wz-AlN:Mg,Hf with 16.7% Mg and 16.7% Hf as percentages of all cation sites, (0001) film at 0% biaxial strain, one quasi-random Al32Mg8Hf8N48 cell by r2SCAN+rVV10 (remark: not checked against measurements) -> lattice parameter a 3.236 Å, unit-cell dimension along the c axis 5.032 Å
rock salt-type ZnO:Cd (4.17% of cations), stress-free, one quasi-random Zn46Cd2O48 cell by r2SCAN+rVV10 (remark: not checked against measurements) -> lattice parameter a 4.275 Å
B-substituted wurtzite AlN (6.25% cation-site substitution), stress-free, one quasi-random Al45B3N48 cell by DFT-HSE06 (remark: not checked against measurements) -> lattice parameter a 3.072 Å, unit-cell dimension along the c axis 4.919 Å
rock salt GaN with Gd on 4.17% of the cation sites, stress-free, one quasi-random Ga46Gd2N48 cell by DFT-PBEsol (remark: not checked against measurements) -> lattice parameter a 4.263 Å
perovskite-structured PbTiO3, (001) film at +3% biaxial strain, space group Pmc21, pseudocubic axes a ≤ b by r2SCAN+rVV10 (remark: not checked against measurements; functionals give different space groups) -> lattice parameter a 4.106 Å, unit-cell edge length b 4.106 Å, length of lattice vector c 3.810 Å, formula unit volume Vfu 64.23 Å3, average cation–anion–cation bond angle between linked octahedra 164.0 deg
polar orthorhombic (Pca21) ZrO2 with Sc on 6.25% of the cation sites and compensating vacancies on 1.56% of the O sites, (001) film at +2% biaxial strain, one quasi-random Zr30Sc2O63 cell by DFT-PBEsol (remark: not checked against measurements) -> lattice parameter a 5.351 Å, cell parameter b 5.151 Å, unit-cell dimension along the c axis 5.020 Å
layered hexagonal (held flat) AlN with In on 8.33% of the cation sites, clamped to the wurtzite phase's (0001) plane at -2% biaxial strain, one quasi-random Al44In4N48 cell by DFT-r2SCAN (remark: not checked against measurements) -> lattice parameter a 3.079 Å, unit-cell dimension along the c axis 4.706 Å
Ir5Sn7 (I4mm, #107) by DFT-r2SCAN -> lattice parameter a 8.580 Å, length of lattice vector c 6.501 Å
w-ZnO with 4.17% S on the anion sublattice, stress-free, Zn48O46S2 cell by DFT-PBEsol (remark: not checked against measurements) -> lattice parameter a 3.250 Å, unit-cell dimension along the c axis 5.251 Å
anatase TiO2 supercell of 8 formula units with 4 Al and 4 Ta substituting for Ti, lowest arrangement found, stress-free, space group P2/c, the ideal anatase cell's axes a ≤ b by DFT (LDA) (remark: not checked against measurements) -> lattice parameter a 3.745 Å, unit-cell edge length b 3.745 Å, length of lattice vector c 9.572 Å, formula unit volume Vfu 33.56 Å3, maximum deviation of the cell angles from 90° 0.1 deg
monoclinic hafnium(IV) oxide by HSE06 (as a correction to r2SCAN forces) -> lattice parameter a 5.091 Å, cell parameter along the b axis 5.147 Å, length of lattice vector c 5.263 Å, lattice parameter β 99.523 deg; vs experiment: a = 5.117, b = 5.175, c = 5.291 Å (on the paper's own axes)
wz-GaN:Zn,Nb with 8.33% Zn and 4.17% Nb as percentages of all cation sites, stress-free, one quasi-random Ga42Zn4Nb2N48 cell by DFT-r2SCAN (remark: not checked against measurements) -> lattice parameter a 3.202 Å, unit-cell dimension along the c axis 5.202 Å
TiO2:Sn (rutile, 1 Sn_Ti in 8 f.u.), (101) film clamped to the lattice of IrO2, space group P-1, the ideal rutile cell's axes by DFT (LDA) (remark: not checked against measurements; for one orientation of the dopants) -> lattice parameter a 4.612 Å, unit-cell edge length b 4.440 Å, length of lattice vector c 2.965 Å, formula unit volume Vfu 30.35 Å3, maximum deviation of the cell angles from 90° 1.0 deg
Al0.67Sc0.33N:Be,O (layered hexagonal, planarity enforced, Be = 4.17% of cations, O = 4.17% of anions), stress-free, one quasi-random Al30Sc16Be2N46O2 cell by DFT (LDA) (remark: not checked against measurements) -> lattice parameter a 3.396 Å, unit-cell dimension along the c axis 4.232 Å
rutile-structured TiO2, (101) film at -0.5% biaxial strain, space group P21/c, the ideal rutile cell's axes by r2SCAN+rVV10 (remark: not checked against measurements) -> lattice parameter a 4.573 Å, unit-cell edge length b 4.561 Å, length of lattice vector c 2.954 Å, formula unit volume Vfu 30.80 Å3, maximum deviation of the cell angles from 90° 0.5 deg
layered hexagonal (held flat) Al0.75Sc0.25N with Y on 16.7% of the cation sites, clamped to the wurtzite phase's (0001) plane at -2% biaxial strain, one quasi-random Al28Sc12Y8N48 cell by DFT-PBEsol (remark: not checked against measurements) -> lattice parameter a 3.291 Å, unit-cell dimension along the c axis 4.638 Å